Task: estimate the r²SCAN result for Mo3Fe2 in P4/mbm (no spin).
Answer: formation energy per atom 0.45 eV/atom

Q: What does GGA-PBEsol give for Pd4Ni2Sc in Cmmm?
A: The ρ is 10.07 g/cm³, the energy relative to competing phases is 42 meV/atom and the electronic density of states at the Fermi level N(EF) is 0.80 per eV per atom.

Task: estimate the r²SCAN result for the Re2La2O7(210) surface in Fd-3m (remark: may be polar).
Answer: γ_surf 1.18 J/m²

Q: What does r2SCAN+rVV10 give for Mg9FeO12H2 in P3m1?
A: The volume per atom is 9.2 Å³/atom.

Q: What does r2SCAN+U give for VBiO3 in Cc?
A: The maximum atomic magnetic moment μ_max is 1.49 μB, the Js is 0.00 T and the lowest energy among non-FM spin configurations, referenced to FM is -1 meV per magnetic atom.

Task: estimate the r²SCAN result for WRe4C2N in P-6m2.
Answer: formation energy per atom -0.09 eV/atom

Task: estimate the HSE06 result for nickel metaborate in C2/c.
Answer: calculated minimum direct energy gap 5.36 eV, ρ 4.48 g/cm³ and energy relative to competing phases -2 meV/atom

Q: What does r²SCAN give for PaRbN2 in R-3m?
A: The shear modulus G is 45 GPa and the tensile modulus is 118 GPa.

Task: estimate the HSE06 result for PmS2 in P21/c (remark: 4f levels left out).
Answer: calculated VBM–CBM gap 1.07 eV

Q: What does r²SCAN give for γ′-tetrairon nitride in Pm-3m?
A: The total magnetic moment per atom is 2.18 Bohr magnetons per atom.
As measured, Fe4N (Pm-3m) has a saturation moment per atom of 1.77 μB.

Q: What does r2SCAN+U give for MnO in P-6m2?
A: The calculated VBM–CBM gap is 0.90 eV.
Experiment gives MnO (Fm-3m) a band gap of 3.6 eV (298 K).

Q: What does r²SCAN give for Mg2NbN3 in Cc?
A: The volume per atom is 10.5 Å³/atom.

Task: estimate the HSE06 result for NiRh2O4 in Fd-3m.
Answer: calculated minimum direct energy gap 2.56 eV, ρ 7.15 g/cm³ and energy relative to competing phases -2 meV/atom

Q: What does r²SCAN give for B5C2 in P2_1/c?
A: The volume per atom is 6.8 Å³/atom.

Q: What does r2SCAN+rVV10 give for Al8Nb4C17 in P-3 (nonmagnetic calculation)?
A: The formation energy per atom is -0.17 eV/atom.

Task: estimate the r2SCAN+U result for CoNiO3 in R3.
Answer: maximum atomic magnetic moment μ_max 1.48 μB, Js 0.27 T and lowest energy among non-FM spin configurations, referenced to FM 22 meV per magnetic atom

Q: What does rev-vdW-DF2 give for Pd2SiS4 in P4/nmm?
A: The ρ is 4.28 g/cm³ and the energy relative to competing phases is 58 meV/atom.

Task: estimate the HSE06 result for RuInZn2O6 in R3.
Answer: calculated minimum direct energy gap 2.45 eV

Q: What does r²SCAN give for Gd16O23 in P1?
A: The formation energy per atom is -3.64 eV/atom.

Task: estimate the r²SCAN result for the Mn3Ti3Ge2Si(10-11) surface in P-62m.
Answer: γ_surf 2.08 J/m²

Q: What does r2SCAN+rVV10 give for TaAuSe in C2/m?
A: The volume per atom is 19.1 Å³/atom.

Q: What does r2SCAN+rVV10 give for rock-salt RbF in Fm-3m?
A: The volume per atom is 21.8 Å³/atom.
Measurements on it find a volume of 22.43 Å³/atom (diffraction).

Task: estimate the r²SCAN result for Fe3MnB2 in Fdd2.
Answer: shear modulus G 141 GPa and tensile modulus 342 GPa

Task: estimate the r2SCAN+rVV10 result for C3Sb4 in R-3m.
Answer: total magnetic moment per atom 0.00 Bohr magnetons per atom

Q: What does r²SCAN give for Cr4InGeC2 in P63/mmc?
A: The energy relative to competing phases is 15 meV/atom and the electronic density of states at the Fermi level N(EF) is 0.44 per eV per atom.

Q: What does r²SCAN give for Ti4Hf3K5Te14 in P-3m1 (remark: the magnetic order is undecided)?
A: The total magnetic moment per atom is 0.14 Bohr magnetons per atom.

Q: What does r2SCAN+rVV10 give for BiMoO4 in P-1?
A: The volume per atom is 12.9 Å³/atom.

Task: estimate the r²SCAN result for ordered Sn0.25Si0.75 in C2.
Answer: volume per atom 24.0 Å³/atom

Task: estimate the r²SCAN result for Tc4Os3Al in P2/m.
Answer: formation energy per atom -0.17 eV/atom

Task: estimate the r²SCAN result for Ag5Ni3Cs in P4/nmm.
Answer: volume per atom 19.2 Å³/atom

Task: estimate the r²SCAN result for the MoMg3N4(401) surface in C2/m (remark: perhaps lowered by a distortion).
Answer: γ_surf 1.15 J/m²

Task: estimate the r2SCAN+U result for CrIn2O3 in C2/m.
Answer: formation energy per atom -1.55 eV/atom